First-principles data

NbW5Ta6 (No. 71) ((001)-plane biaxial strain: -1%) was studied in PET-OMAD-S (machine-learned potential), where its volume equals 16.6 Å³ per atom.

Within r2SCAN meta-GGA, VTiO4 (No. 109) (-1% strain applied along the [100] axis) is found to have a volume of 10.1 Å³ per atom.

Pt3Cu2 (R-3m) was studied in HSE06 hybrid DFT, where its volume equals 14.0 Å³ per atom.

Within SevenNet-0 (machine-learned potential), RuZrSi (No. 62) (+1.2% strain applied along the [001] axis) is found to have a volume of 16.4 Å³ per atom. In experiments on unstrained RuZrSi (P-62m), the volume is 15.78 Å³/atom (diffraction).

CuAg2AsS4 (No. 40) was studied in DFT (PBEsol), where its volume equals 20.2 Å³ per atom.

AgLi5S4 (No. 12) was studied in DFT (PBEsol), where its volume equals 18.7 Å³ per atom.

Within DFT (PBEsol), PdYbAs (No. 189) (under 2 GPa) (remark: doubtful: the pseudopotential, basis or grid may have caused an error) is found to have a volume of 17.9 Å³ per atom.

Within PET-OMat-S (machine-learned potential), Ni4Co3Hf2 (No. 12) is found to have a volume of 12.7 Å³ per atom.

Sc2Sr3O7 (No. 139) ((001)-plane biaxial strain: +1.5%) was studied in DFT (PBEsol), where its volume equals 14.6 Å³ per atom.

Sc2SrS3O (No. 36) ((001)-plane biaxial strain: +1.5%) was studied in HSE06 hybrid DFT, where its volume equals 20.0 Å³ per atom.

TiSrH4 (No. 166) (under 6 GPa) was studied in PET-MAD-S 1.6 (machine-learned potential), where its volume equals 9.9 Å³ per atom.

Cu2InLaTe4 (No. 10) was studied in DFT (PBEsol), where its volume equals 28.4 Å³ per atom.

Al2RhNiIr2 (No. 99) (under 5 GPa) was studied in PET-MAD-S 1.6 (machine-learned potential), where its volume equals 12.8 Å³ per atom.

Within HSE06+D3, C20Cl14N4 (P-1) (at 3 GPa) is found to have a volume of 15.0 Å³ per atom.

Zn2PbHgS3Se (No. 8) was studied in DFT (PBEsol), where its volume equals 25.4 Å³ per atom.

ZnAs2F12 (P-1) (at 3 GPa) was studied in rev-vdW-DF2, where its volume equals 11.5 Å³ per atom.